MACE-MPA-0 (machine-learned potential) predicts that TiVO4 (Cmmm) has a volume of 11 Å³ per atom.
GGA-PBEsol predicts that Sn3Ge4C3 (Cm) has a volume of 19 Å³ per atom.
GGA-PBE predicts that Al3In2Ga3N8 (P-4, tetragonal) has a volume of 12 Å³ per atom.
r²SCAN gives Pd4Se (P-421c, tetragonal) a volume of 16 Å³ per atom.
PET-OMAD-S (machine-learned potential) predicts that ordered K0.5Na0.5 (Pm-3m, cubic) has a volume of 52 Å³ per atom.
PET-MAD-S 1.6 (machine-learned potential) gives auricupride (AuCu3) a volume of 13 Å³ per atom. As measured, it has a volume of 13.08 Å³/atom (diffraction).
r²SCAN+D3(BJ) predicts that PAsO4 (Pnma, orthorhombic) has a volume of 12 Å³ per atom. As measured, it has a volume of 12.71 Å³/atom (diffraction).
PBE+D3 predicts that Bi3SbTe6 (Pm, monoclinic) has a volume of 35 Å³ per atom.
GGA-PBE gives BiNbO4 (P2/c) a volume of 14 Å³ per atom. As measured, BiNbO4 (P-1) has a volume of 13.55 Å³/atom (diffraction).
PET-MAD-S 1.6 (machine-learned potential) predicts that InGaN2 (Pmn21) has a volume of 13 Å³ per atom.
MACE-MPA-0 (machine-learned potential) gives W3GeSi5 (Fmm2) a volume of 14 Å³ per atom.
GGA-PBEsol gives ZrOs2 (P63/mmc) a volume of 16 Å³ per atom. Experimentally, it has a volume of 16.57 Å³/atom (diffraction).
GGA-PBE gives CSi3 (C2/m, monoclinic) a volume of 16 Å³ per atom.
PW91 gives Ba2ZrPbO6 (P4/mmm, tetragonal) a volume of 16 Å³ per atom.
MACE-MPA-0 (machine-learned potential) gives Pt2NiCuAl5 (P3m1, trigonal) a volume of 17 Å³ per atom.
PET-OMat-S (machine-learned potential) predicts that ordered Zr0.5Ti0.5O2 (P2/c, monoclinic) has a volume of 13 Å³ per atom.
PET-MAD-S 1.6 (machine-learned potential) gives BaSrHfZrO6 (Pmmm, orthorhombic) a volume of 14 Å³ per atom.
SevenNet-l3i5 (machine-learned potential) predicts that ordered PbS0.5Se0.5 (R-3m, rhombohedral) has a volume of 29 Å³ per atom.
PET-OMat-S (machine-learned potential) gives HfZrN2 (I41/amd) a volume of 12 Å³ per atom.
GGA-PBE predicts that CuAlF4 (Cmmm, orthorhombic) has a volume of 13 Å³ per atom.
r²SCAN predicts that AlGa3P4 (P-43m) has a volume of 20 Å³ per atom.
GGA-PBEsol predicts that SnSi3 (P3m1) has a volume of 23 Å³ per atom.
GGA-PBEsol predicts that tetragonal BaNi2As2 (I4/mmm) has a volume of 19 Å³ per atom.
LDA gives LiZrSiP (P4/nmm) a volume of 15 Å³ per atom.
SevenNet-0 (machine-learned potential) predicts that CrMn3Te4 (P-3m1, trigonal) (remark: not the ground state) has a volume of 23 Å³ per atom.
GGA-PBE gives MgCd3Hg2Zn2Te8 (C2) a volume of 34 Å³ per atom.
SevenNet-0 (machine-learned potential) predicts that ordered Hf0.75Zr0.25C (Pm-3m, cubic) has a volume of 13 Å³ per atom.
GGA-PBEsol predicts that lead(II) sulfide (PbS) (P63mc, hexagonal) has a volume of 26 Å³ per atom. Measurements on PbS (Fm-3m) find a volume of 25.86 Å³/atom (120 K, diffraction).
r²SCAN predicts that Ga2PSb (C2) has a volume of 24 Å³ per atom.
LDA gives CdMgMoWO8 (P2, monoclinic) a volume of 11 Å³ per atom.
MACE-MPA-0 (machine-learned potential) gives NaKHCl (I-4m2, tetragonal) a volume of 24 Å³ per atom.
GGA-PBEsol gives Ca2NI (R-3m, rhombohedral) a volume of 22 Å³ per atom.